Computed values

## TiHf<sub>2</sub>Se<sub>6</sub> in P-3m1, +1.6% biaxial strain in the (11-20) plane
PBE+D3(BJ) results
out-of-plane strain normal to (11-20): -0.422 %

## 3C-silicon carbide
GW (G₀W₀@LDA) results
calculated band gap: 2.27 eV
expt.: band gap 2.36 eV (3C, 300 K)

## SnGe2O6 in C2, +1% biaxial strain in the (010) plane
PBE results
m<sub>e</sub>*: 0.42 m₀

## K<sub>2</sub>SnO<sub>3</sub> (potassium stannate) in Pnma, +4.5% biaxial strain in the (100) plane
PBEsol results
V/N: 18.6 Å³ per atom
expt.: unstrained K2SnO3 (Pnma): volume 17.66 Å³/atom (diffraction)

## Al<sub>2</sub>AgNi in R3m
LDA results
remark: doubtful: it includes the strain energy of another functional's geometry
formation energy: -0.06 eV atom⁻¹

## cubic perovskite lanthanum aluminate, -3% uniaxial strain along [110]
HSE06@PBE results
calculated minimum direct energy gap: 5.006 eV
expt.: unstrained LaAlO3 (perovskite, R-3c): band gap 5.6 eV

## Sc<sub>4</sub>LuN<sub>5</sub> in I4/m
HSE03 results
calculated band gap: 0.66 eV

## Mn<sub>4</sub>LaMg<sub>3</sub>O<sub>12</sub> in Im-3
PBE+U results
a-axis length: 7.456 Å

## palladium bismuth aluminum iodide Pd3Bi2AlI2 in I-4m2, at 4.5 GPa
r2SCAN+rVV10 results
density of electronic states g(E) within roughly 0.2 eV on either side of the Fermi level: 0.310 states/eV per atom

## NaLiNb2O6 in R3, at 4 GPa
PBEsol results
lowest q = 0 optical phonon frequency ν<sub>opt</sub> (minus sign if imaginary): 130.8 cm-1
mean high-frequency relative permittivity: 5.470
n<sub>avg</sub> (long-wavelength limit, mean over directions): 2.339
birefringence n<sub>∥</sub> − n<sub>⊥</sub> relative to the optic axis: -0.041

## θ-alumina
PBEsol results
smallest first-neighbour distance of aluminum: 1.762 Å
longest Al bond length in the first coordination shell: 2.000 Å

## Al2AsSb in P3m1, -1% uniaxial strain along [0001]
PET-OMat-S+D3(BJ) (machine-learned potential) results
V/N: 25.7 Å³ per atom